Computed values

Calculations on Al₄PSb₂As in Pm, #6 with DFT-HSE06 yield a calculated smallest direct gap of 1.299 eV.

Calculations on Ru₇Co in Pmmm, #47 with DFT-PBE yield a density of 11.81 g/cm³, a mean distance to the nearest neighbour of 2.617 Å, a lattice constant a of 2.684 Å, a lattice constant b of 3.766 Å, a lattice constant c of 10.66 Å and a mean distance from the Ru site to its 12 nearest neighbours of 2.675 Å.

Calculations on Ca₂TiVO₆ in P4/mmm, #123 with DFT-HSE06 yield a calculated band gap of 0.00 eV.

Calculations on LaNbS4 in I-4m2 (on the lattice of ErNbS4) with DFT-PBEsol yield a density of states within about 0.2 eV of the Fermi level of 0.124 states/eV per atom.

With DFT-PBEsol, we obtain for AlTaO4 in P-4m2 (remark: doubtful) a hole mass (harmonic mean over directions) of 1.014 m_e.

With rev-vdW-DF2, we obtain for ZrMoTe₄ in P6̄m2, #187 a volume of 27.5 Å³ per atom.

With HSE03, we obtain for Mg₂CrMoO₈ in Amm2, #38 a calculated band gap of 3.57 eV.

With DFT-PBE, we obtain for ZrMo₂Nb₂N₅ in Imm2, #44 a density of states within about 0.2 eV of the Fermi level of 0.417 states/eV per atom.

With DFT-PBEsol, we obtain for BiAgO2 in R-3m a static dielectric constant of 54.6.

Calculations on Pd3Ni3GeSi2 in P-6 (at 12 GPa) with DFT-PBEsol yield a lattice constant a of 6.048 Å, a lattice constant c of 3.397 Å, a density of 9.632 g/cm³, a mean distance to the nearest neighbour of 2.330 Å, a shortest distance from Ni to its first shell of neighbours of 2.275 Å and a longest distance from Ni to its first shell of neighbours of 2.313 Å.

With AM05, we obtain for LiOs₂CuO₆ in R32, #155 a calculated band gap of 0.00 eV.

With TPSS, we obtain for PtAuSnGe7 in P1 (remark: doubtful) a density of states within about 0.2 eV of the Fermi level of 0.332 states/eV per atom.

Calculations on zinc-blende SiGe in F4̄3m, #216 with DFT-PBEsol yield a calculated smallest direct gap of 1.576 eV.

With PBE+D3(BJ), we obtain for Mg7ZnO8 in P2/m (at 1.5 GPa) a volume of 9.4 Å³ per atom.

Calculations on LiCuB₂Si₂ in P3̄m1, #164 with LDA (VWN) yield a density of states within about 0.2 eV of the Fermi level of 0.163 states/eV per atom.

Calculations on LiTiV2O6 in Cm (-0.8% biaxial strain in the (100) plane) with DFT-PBEsol yield a lattice constant a of 12.44 Å, a lattice constant b of 2.910 Å, a lattice constant c of 5.804 Å, a density of 4.108 g/cm³, a mean distance to the nearest neighbour of 1.935 Å and a shortest distance from Ti to its first shell of neighbours of 1.879 Å.

With PET-OMat-S (machine-learned potential), we obtain for TiPb₂TaO₆ in Pmm2, #25 a volume of 13.2 Å³ per atom.

With MACE-MPA-0 (machine-learned potential), we obtain for MnFe₂Co in P6̄m2, #187 a bulk modulus of 152 GPa.

In the lab, unstrained Ag2O (Pn-3m) shows a highest zone-centre phonon of 540 cm⁻¹ (powder, 300 K, far-infrared absorption). With PET-OMat-S (machine-learned potential), we obtain for cubic silver oxide in Pn3̄m, #224 (+0.8% uniaxial strain along [110]) (remark: without LO-TO splitting) a highest zone-center phonon of 529 cm⁻¹.

Calculations on Mg₄CdZnO₆ in P2/m, #10 (at 8 GPa) with HSE06@PBE yield a calculated smallest direct gap of 4.523 eV.

Calculations on HfPtSi in F4̄3m, #216 with PET-OMAD-S+D3(BJ) (machine-learned potential) yield a lowest optical phonon at the zone centre (negative if imaginary) of 191.5 cm⁻¹.

Calculations on Cs₂TlNiF₆ in Fm3̄m, #225 with PET-OMat-S (machine-learned potential) yield a bulk modulus of 48 GPa.

With DFT-PBEsol, we obtain for CoPtNi2Si4 in Pm (+2% uniaxial strain along [001], other dimensions held) a density of states within about 0.2 eV of the Fermi level of 0.283 states/eV per atom, an energy relative to the unstrained cell of 4.273 meV/atom and a uniaxial stress, positive in tension of 5.533 GPa.

With DFT-PBE, we obtain for PbGe3Se4 in Cm (+2% biaxial strain in the (010) plane) an energy relative to the unstrained cell of 2.367 meV/atom and a mean in-plane stress, positive in tension of 0.501 GPa.

With DFT-HSE06, we obtain for a two-dimensional (2D) nanosheet of MnSb₂Se₂Te₂ a calculated band gap of 1.05 eV.

With DFT-r2SCAN, we obtain for titanium orthosilicate in P321, #150 a formation energy of -3.12 eV per atom.

Calculations on Sc2TeSe in P3m1 (-1.5% uniaxial strain along [1-100]) with PBE+D3(BJ) yield a density of states within about 0.4 eV of the Fermi level of 0.592 states/eV per atom, an energy relative to the unstrained cell of 1.346 meV/atom and a uniaxial stress, positive in tension of -1.173 GPa.

With r2SCAN+D3(BJ), we obtain for Mo₂Re₂SSe₇ in P3m1, #156 (at 2 GPa) a volume of 19.1 Å³ per atom.

With DFT-PBE, we obtain for PtCuSn₂ in Pnnm, #58 (+3% biaxial strain in the (001) plane, other dimensions held) a calculated band gap of 0.00 eV.

With DFT-PBEsol, we obtain for Sr₂ZrHfO₆ in P4mm, #99 (remark: doubtful) a hole mass (harmonic mean over directions) of 1.323 m_e.

Calculations on YAg5 in P6/mmm with MACE-MPA-0 (machine-learned potential) yield a volume of 20.9 Å³ per atom.

With DFT (LDA), we obtain for ottemannite Sn2S3 in Pnma (+2% biaxial strain in the (010) plane) (remark: doubtful) an electron effective mass of 0.83 electron masses.